Formula; Space group; System; experimental value; Method; Remark; Result
wurtzite cadmium telluride; P6₃mc, #186; interstitial boron atom (Bᵢ); -; r²SCAN+rVV10; -; "volume that one added B atom takes up -3.4 Å³; change of the cell's net moment with one B atom added 1 μB"
Ca₂Cu₂HfS₅; C2/m, #12; -; -; r²SCAN, without spin-orbit coupling, averaged at 300 K, over all directions; -; mean hole mass 0.91 mₑ
BiGa₃Nb₁₂O₃₆; Cm, #8; -; -; r²SCANh; -; formation energy -2.6 eV/atom
Sr₃NiZn₂; Pnma, #62; (100)-oriented surface; -; r²SCAN+rVV10; -; surface energy 0.6 J/m2
Mg₂TiIr₃; Cmmm, #65; (010)-oriented surface; -; DFT (r2SCAN); on the MgTiIr2 side of (010), next to Ir; "barrier to splitting adsorbed CH4 in r2SCAN 0.55 eV; barrier to splitting gaseous CH4 in r2SCAN 0.465 eV; transition-state energy for splitting CH4 in r2SCAN 0.47 eV"
Zn(NO₃)₂·2H₂O; P2₁/c, #14; -; -; r²SCAN+D4; -; bulk modulus 28 GPa
perovskite dysprosium orthoferrite; -; (100)-oriented surface; -; the study of adsorption in HSE06+D4 (starting from r²SCAN's structures); -; adsorption energy of H by HSE06+D4 -0.82 eV
MgRu₅Ga₆; Immm, #71; (100)-oriented surface; -; DFT (r2SCAN); -; surface energy 1.6 J/m2
Ni2SbAsO6; P-1; -; -; r²SCAN+U+rVV10; -; formation energy -1.3 eV/atom
Ag2InAlTe4; I-4; -; -; DFT (r2SCAN); -; magnetic moment 0.0 μB/atom
AgCuHgSnTe4; I-4; (110) surface; -; r²SCAN+rVV10; -; surface energy 0.5 J/m2
PbZrO₄; P2/c, #13; -; -; DFT (PBEsol); -; "shear modulus 56 GPa; Young's modulus 149 GPa"
PrB12; Fm-3m; (110) surface; -; DFT (r2SCAN); -; surface energy 2.7 J/m2
CaMg₂Bi₂; P-3m1, #164; -; density 5.8 g/cm³ (Al2CaSi2 type, direct density measurement); DFT (r2SCAN); -; "density 5.58 g/cm³; energy above competing phases -92 meV/atom; cohesive energy 2.72 eV/atom"
Ag₄SnTe₅; I4/m, #87; -; -; r²SCAN+rVV10; -; calculated band gap 0.0 eV
Fe₅AlSi₄; C2/m, #12; elements: metals; -; DFT (r2SCAN); -; energy of the cheapest swap of two unlike atoms 0.03 eV
ErRhIn; P-62m, #189; -; volume 20.59 Å³/atom (diffraction); DFT-LDA; -; volume 19 Å³/atom
La3AuN; Pnma; (001) surface; -; DFT (r2SCAN); -; work function 2.3 eV
HfTiO₄ (hafnium titanate); Cmmm, #65; (010)-oriented surface; -; DFT (r2SCAN); -; surface energy 1.1 J/m2
SrLaCu₄; Pmmm, #47; -; -; DFT (r2SCAN); -; "density 6.24 g/cm³; energy above competing phases 37 meV/atom; cohesive energy 3.65 eV/atom; states at Fermi level 0.64 per eV per atom"
Fe2Ga3; P-3m1; -; -; DFT (r2SCAN); -; "density 7.25 g/cm³; energy above competing phases 8 meV/atom; cohesive energy 3.67 eV/atom; states at Fermi level 0.30 per eV per atom"
Ag₈Zn₄Sc₃NbF₂₈; P1, #1; -; -; DFT (r2SCAN); -; volume 14 Å³/atom
3R-NbS2; R3m; (01-18) surface; -; r²SCAN+D4; -; surface energy 0.6 J/m2
CuCd₂GaS₄; I-42m, #121; -; -; DFT (r2SCAN); -; formation energy -0.7 eV/atom
CdZnGe₂P₄; I-4, #82; interstitial carbon atom (Cᵢ); -; the study of a defect in HSE06 (with r²SCAN's lattice and size correction); -; "defect's donor level by HSE06, below the conduction-band bottom 1.05 eV; defect's deepest level by HSE06, from the nearer band edge 0.84 eV"
RbNaS₂O₇; P-1, #2; -; -; DFT (r2SCAN); -; electronic permittivity by r2SCAN 2.24
Mg₃CdS₄; Cmmm, #65; -; -; DFT (r2SCAN); -; electronic permittivity by r2SCAN 5.47
Zr₂TaOs₅B₂; P4/mbm, #127; -; -; DFT (r2SCAN); -; bulk modulus 298 GPa
Th₂Co₂In; P4/mbm, #127; -; -; r²SCAN+rVV10; -; formation energy -0.2 eV/atom
Mn2TiO4; P4322; -; Mn2TiO4 (spinel, Fd-3m): saturation moment per atom 0.0643 μB; r²SCANh; -; magnetic moment 0.0 μB/atom
PbLa3I3; I4132; (110) surface; -; DFT (r2SCAN); -; work function 2.9 eV
La3SnSi; Cmmm; -; -; r²SCAN+rVV10; -; "shear modulus 31 GPa; Young's modulus 78 GPa"